Task: estimate the DFT (LDA) result for GaAs [P63/mmc].
Answer: bulk modulus K 84 GPa
As measured, GaAs (F-43m) has a bulk modulus of 74.8 GPa (single crystal, 300 K, from single-crystal elastic constants).

Task: estimate the MACE-MPA-0 (machine-learned potential) result for orthorhombic O6 Pb2 Ti1 Zr1 [Pmm2, #25].
Answer: bulk modulus K 64 GPa
Experiment gives PbZr0.5Ti0.5O3 (alloy) a bulk modulus of 76 GPa (ceramic, sample possibly porous).

Task: estimate the MACE-MPA-0 (machine-learned potential) result for orthorhombic Mn1 Nb1 O4 [Cmmm, #65] (remark: not the ground state).
Answer: bulk modulus K 157 GPa

Q: What does SevenNet-l3i5 (machine-learned potential) give for trigonal Hf2 Nb1 O6 [P-3m1, #164]?
A: The bulk modulus K is 257 GPa.

Task: estimate the SevenNet-0+D3(BJ) (machine-learned potential) result for monoclinic H1 I2 Mg1 Na1 [P2/m, #10].
Answer: bulk modulus K 30 GPa

Task: estimate the PET-OMat-S (machine-learned potential) result for Na4PtPd [R-3m].
Answer: bulk modulus K 21 GPa

Task: estimate the optB88-vdW result for rock-salt CaS [Fm-3m].
Answer: bulk modulus K 61 GPa
In the lab, it shows a bulk modulus of 64 GPa (high-pressure equation of state).

Task: estimate the DFT (PBE) result for monoclinic Fe1 Ru1 Se2 Te2 [P2/m, #10] (remark: doubtful).
Answer: bulk modulus K 107 GPa